Simulation summary

Calculations on Sr3SiSe (No. 156) with MACE-MPA-0 (machine-learned potential) yield a formation energy from the elements of -0.76 eV per atom.
With WC, we obtain for Fe2GaO4 (Imma) (-1% biaxial strain in the (100) plane) a maximum atom-resolved spin moment of 3.619 μ_B.
Calculations on Mg2Pt (No. 225) with MACE-MPA-0 (machine-learned potential) (remark: without LO-TO splitting) yield a highest-frequency Γ mode without LO–TO splitting of 250 1/cm.
Calculations on La5Sn3 (P63/mcm) (+3% biaxial strain in the (10-10) plane) with GGA-PBEsol yield a c-axis lattice parameter of 7.015 Å, a density ρ of 6.405 g cm⁻³, an average nearest-neighbor distance of 3.265 Å, a minimum first-shell coordination distance d_min of Sn of 3.198 Å, a longest center-to-vertex distance in the Sn coordination polyhedron of 4.127 Å and an out-of-plane strain ε⊥ for the (10-10) orientation of -2.149 %.
With PBE0, we obtain for AlBiScLaO6 (No. 146) a theoretical VBM–CBM gap of 4.25 eV.
With GGA-PBE, we obtain for Mo2TaC3 (No. 187) (under uniaxial strain of +1.6% in the [0001] direction) a volume of 10.9 Å3/atom.
Calculations on InGa2As3 (Imm2) (on the lattice of InGa2P3) with GGA-PBE yield a ΘD (elastic) of 293.2 K.
With GGA-PBE, we obtain for PbBi2Te4 (I-4m2) (remark: without LO-TO splitting) a highest-frequency Γ mode without LO–TO splitting of 102 1/cm.
Calculations on MoNbSe4 (No. 187) with rev-vdW-DF2 yield a density ρ of 6.594 g cm⁻³, an average nearest-neighbor distance of 2.573 Å, a lattice constant a of 3.376 Å, a c-axis lattice parameter of 12.88 Å and a mean distance between the niobium site and the 6 closest atoms of 2.593 Å.
With SevenNet-l3i5 (machine-learned potential), we obtain for IrPd3Si4 (P4mm) a formation energy from the elements of -0.45 eV per atom.
Calculations on chalcopyrite GaAgSe2 with PET-OMat-S (machine-learned potential) yield a Voigt–Reuss–Hill shear modulus of 18.22 GPa, an E_Hill of 48.75 GPa, a C11 of 68.29 GPa, a C12 of 44.78 GPa, a C13 of 41.50 GPa and a C33 of 61.03 GPa. Experimentally, GaAgSe2 (I-42d) has a C11 of 80.1 GPa (inelastic neutron scattering), a C12 of 51.6 GPa (inelastic neutron scattering), a C13 of 52.6 GPa (inelastic neutron scattering) and a C33 of 70.7 GPa (inelastic neutron scattering).
Calculations on PbSiS4 (No. 115) with PBE+D3(BJ) yield a formation energy from the elements of -0.27 eV per atom.
Calculations on ZnS (No. 156) (ε_biax = -3.6% in the (0001) plane) with MACE-MPA-0 (machine-learned potential) yield a total energy per atom referenced to zero strain of 26.44 meV per atom and a mean in-plane normal stress in the tension-positive convention of -6.157 GPa.
Calculations on VTaZrSc (No. 25) (ε_biax = +0.75% in the (001) plane) with GGA-PBEsol yield a lattice constant a of 3.384 Å, a cell length b of 4.504 Å, a c-axis lattice parameter of 4.885 Å, a density ρ of 8.207 g cm⁻³, an average nearest-neighbor distance of 2.854 Å and a minimum first-shell coordination distance d_min of V of 2.837 Å.
With r²SCAN, we obtain for Si a volume of 20.1 Å3/atom. Experimentally, Si (Fd-3m) has a volume of 20.02 Å³/atom (diffraction).
With r²SCAN, we obtain for Co4V2TiZrSi4 (No. 6) (ε_biax = -2% in the (001) plane) a volume of 12.4 Å3/atom.
With PET-OMat-S (machine-learned potential), we obtain for CoFeBaAs2 (No. 119) (ε_biax = -1% in the (001) plane) a volume of 19.8 Å3/atom.
Calculations on CdZnS2 (R3m) (-2.4% uniaxial strain along [0001], other dimensions held) with r²SCAN yield a mh* (harmonic average over directions) of 0.400 m_0, a total energy per atom referenced to zero strain of 5.655 meV per atom and a σ (uniaxial, tension positive) of -3.068 GPa.
With GGA-PBE, we obtain for WNi3O6 (No. 146) a magnetic moment per atom of 0.20 μB/atom.
Calculations on InAlSb2 (P-4m2) (+1.5% shear strain between [001] and [110]) with LDA (remark: without LO-TO splitting) yield a highest-frequency Γ mode without LO–TO splitting of 312 1/cm.
With r²SCAN, we obtain for ordered W0.5Mo0.5N (No. 187) (25% unlike-species pairs, P-6m2 ordering) a density of states within about 0.4 eV of the Fermi energy of 0.548 states/eV per atom.
Calculations on rock salt SiC with WC (remark: doubtful: it includes the strain energy of another functional's geometry) yield a structural energy difference relative to the P3m1 form of 690.1 meV per atom.
With SevenNet-l3i5 (machine-learned potential), we obtain for MoCrN2 (No. 164) (25% unlike-species pairs, P-3m1 ordering) (remark: doubtful: the cells may differ in a second way, such as a distortion that only some of them made, so their differences needn't come from the stated change) a total-energy difference E − E(ordered Cc) of 30.42 meV per atom.
Calculations on PbSrPI (No. 25) with PBE+D3(BJ) yield a volume of 43.2 Å3/atom.